Calculated properties

1. Al7InP4As4 (Pm, #6), As(Al)× (site 7 of 7), 32-site supercell, all Δμ = 0 relative to the elemental phases: DFT (PBEsol) formation enthalpy 2.23 eV
2. niobium ruthenium germanide (NbRu3Ge2) (P4/mmm, #123), (1 0 1) face, film 5.7 angstroms in thickness: mBEEF DOS within ~0.2 eV of EF 0.662 states/eV per atom
3. SbAlTe3 (P21/m), (010) surface, 4.0 Å film: SCAN theoretical energy gap 1.83 eV
4. calcium lanthanum nitride (CaLa4N4) (I4/m, #87), (1 0 1) face, film 8.9 angstroms in thickness: DFT (LDA) (remark: doubtful: it includes the strain energy of another functional's geometry) surface formation energy 0.76 J/m²
5. (0 1 0)-oriented Pb3S2Se surface (P2_1/m, #11), film 9.0 angstroms in thickness: DFT (r2SCAN) (remark: doubtful: the cells may differ in a second way, such as a distortion that only some of them made, so their differences needn't come from the stated change) theoretical min. direct gap 1.210 eV
6. TiNi3Zn2 intermetallic (P-3m1, #164), (10-10) face, film 3.5 angstroms in thickness: MACE-MPA-0 (machine-learned potential) surface formation energy 1.70 J/m²
7. Fr4ClBr3 (Pm-3m, #221), Vac(Br)×, 32-atom supercell: DFT (r2SCAN) cell spin magnetic moment 1 μB, maximum local spin moment 0.024 μB
8. phi-In2Ag (I4/mcm, #140), Lu(In), 1/16 substitution: HISS DOS within ~0.4 eV of EF 0.325 states/eV per atom
9. barium tantalum oxide (BaTa2O6) (C2/m, #12): r2SCAN+D3(BJ)-ATM atomic volume 15.5 Å³ per atom
10. L12 PtFe3 (Pm-3m, #221): DFT (r2SCAN) DOS within ~0.2 eV of EF 0.951 states/eV per atom, mean carrier speed at the Fermi energy 2.996 10⁵ m/s, degree of spin polarisation around EF -75.70 %, maximum local spin moment 3.103 μB [experiment: ordered moment 2.7 μB (for Fe)]
11. silver copper indium selenide (AgCuIn2Se4) (I-42m, #121), S(Se), 1/16 substitution: hybrid DFT (HSE06) theoretical largest Eg near the Fermi energy 0.677 eV, theoretical electronic gap between occupied and empty levels 0.677 eV [experiment: AgCuIn2Se4 (alloy, I-42d): band gap 1.09 eV (film, 300 K, optical transmission)]
12. hafnium titanium nitride (Hf5TiN6) (R32, #155), B(i)×, 48-site supercell, all Δμ = 0 relative to the elemental phases: DFT (PBEsol) formation enthalpy 4.44 eV
13. yttrium scandium nitride (YScN2) (I4_1/amd, #141), (0 0 1) face, film 9.3 angstroms in thickness: DFT (LDA) WF 3.55 eV
14. Rh2Al5 (P63/mmc), Ga substituting for Al (next to 6 Al and 6 Rh), 1 in 20: DFT (r2SCAN) cell parameter a 7.900 angstrom, lattice parameter c 7.840 angstrom, mean distance between the dopant and its 12 nearest neighbours 2.662 angstrom, volume change per atom 0.088 %
15. InSnBr3 (R-3), (10-11) surface, 12.8 Å film: DFT (PBEsol) conduction band minimum below the vacuum level 3.54 eV
16. Zr4MgTi11Ru8 intermetallic (I4mm, #107): hybrid DFT (HSE06) DOS within ~0.4 eV of EF 0.519 states/eV per atom